Calculated properties

C5H8N4O4 (space group Cc, No. 9), pressure: 4 GPa | HSE06+D3(BJ) | cell volume per atom 8 Å3/atom; vs experimental value: C5H8N4O4 (Cc) at ambient pressure: volume = 9.56 Å³/atom (293 K, diffraction)
Ca3Al3Sn2VO14 (space group P321, No. 150) | HSE | cell volume per atom 12 Å3/atom
ordered ZnS0.5Se0.5 (space group Cm, No. 8), ordered, space group Cm, 44% unlike pairs | PET-OMat-S (machine-learned potential) | cell volume per atom 22 Å3/atom
TlPrS2 (space group R-3m, No. 166) | MACE-MPA-0 (machine-learned potential) | cell volume per atom 29 Å3/atom
SnTe2 (tin ditelluride) (space group P63mc, No. 186) | r2SCAN+rVV10 | cell volume per atom 32 Å3/atom
Pd (space group Fm-3m), +0.75% biaxial strain in the (111) plane | MEAM (force field) | cell volume per atom 15 Å3/atom; vs experimental value: unstrained Pd (Fm-3m): volume = 14.71 Å³/atom (diffraction)
InN (indium nitride), biaxial ε_∥ = +2.25%, (0001) plane | WC | cell volume per atom 16 Å3/atom; vs experimental value: unstrained InN (P63mc): volume = 15.39 Å³/atom (diffraction)
Y2Pt2O5 (space group P42/m, No. 84) | r²SCAN | cell volume per atom 13 Å3/atom
perovskite SrBiO3, biaxial ε_∥ = +3%, (010) plane | r2SCAN-L | cell volume per atom 16 Å3/atom; vs experimental value: unstrained SrBiO3 (P21/c): volume = 15.38 Å³/atom (diffraction)
Mo4SnS6Se4 (space group P3m1, No. 156), pressure: 0.5 GPa | r2SCAN+rVV10 | cell volume per atom 20 Å3/atom
C5H8NO3PS (space group P21/c, No. 14) | r2SCAN+D3(BJ) | cell volume per atom 10 Å3/atom; vs experimental value: volume = 10.40 Å³/atom (200 K, diffraction)
Sn2MnSe3S3 (space group Cm), +0.5% biaxial strain in the (001) plane | rVV10 | cell volume per atom 24 Å3/atom
γ-indium monoselenide (space group R3m, No. 160), uniaxial strain ∥ [1-100]: +1% | r2SCAN+D3(BJ) | cell volume per atom 30 Å3/atom
CaZnO2 (space group Pmmn), -1.2% biaxial strain in the (001) plane | GGA-PBEsol | cell volume per atom 11 Å3/atom
AuTaBr6 (space group R-3, No. 148), pressure: 2 GPa | r²SCAN | cell volume per atom 27 Å3/atom
Ag2HgSnS3Se (space group Cm, No. 8) | SevenNet-0 (machine-learned potential) | cell volume per atom 26 Å3/atom
CoGe2 (space group C2/m), +3% biaxial strain in the (001) plane | SevenNet-0 (machine-learned potential) | cell volume per atom 15 Å3/atom
AuIn2 (space group Pnma, No. 62), biaxial ε_∥ = -2%, (001) plane | r²SCAN | cell volume per atom 22 Å3/atom; vs experimental value: unstrained AuIn2 (Fm-3m): volume = 22.91 Å³/atom (diffraction)
C4F6 (space group R-3m, No. 166), pressure: 3 GPa | MACE-MPA-0+D3(BJ) (machine-learned potential) | cell volume per atom 12 Å3/atom
Y2TaNb3Ge4 (space group C222, No. 21) | r²SCAN | cell volume per atom 19 Å3/atom
Pd8CuAuIn6 (space group I4/mmm, No. 139), uniaxial strain ∥ [100]: -1% | PET-OMat-S (machine-learned potential) | cell volume per atom 17 Å3/atom
Nb4AlSn (space group I422, No. 97) | DFT-LDA | cell volume per atom 18 Å3/atom
La2YIn3S6 (space group C2/m, No. 12), biaxial ε_∥ = +2.25%, (010) plane | r²SCAN | cell volume per atom 29 Å3/atom
VTl2F4 (space group I4/mmm, No. 139) | GGA-PBEsol | cell volume per atom 17 Å3/atom
MgHfBi (space group P4/nmm) | GGA-PBEsol | cell volume per atom 23 Å3/atom
MgCd5Te6 (space group C222, No. 21) | GGA-PBEsol | cell volume per atom 34 Å3/atom
Pt2SnSi2 (space group P63/mmc, No. 194) | GGA-PBEsol | cell volume per atom 18 Å3/atom
D019 MoIr3, biaxial ε_∥ = -1.5%, (0001) plane | GGA-PBEsol | cell volume per atom 14 Å3/atom; vs experimental value: unstrained MoIr3 (P63/mmc): volume = 14.29 Å³/atom (diffraction)
VPd2Au (space group Cmcm, No. 63) | HSE (remark: not the ground state; doubtful) | cell volume per atom 16 Å3/atom
thiourea (CH4N2S) (space group Pnma, No. 62), uniaxial strain ∥ [001]: -1.2% | r2SCAN+D3(BJ) | cell volume per atom 10 Å3/atom; vs experimental value: unstrained CH4N2S (Pnma): volume = 11.27 Å³/atom (diffraction)
BeAs2 (space group C2/c, No. 15) | r²SCAN | cell volume per atom 19 Å3/atom
BaPt3Cu2 (space group P6/mmm) | GGA-PBEsol | cell volume per atom 18 Å3/atom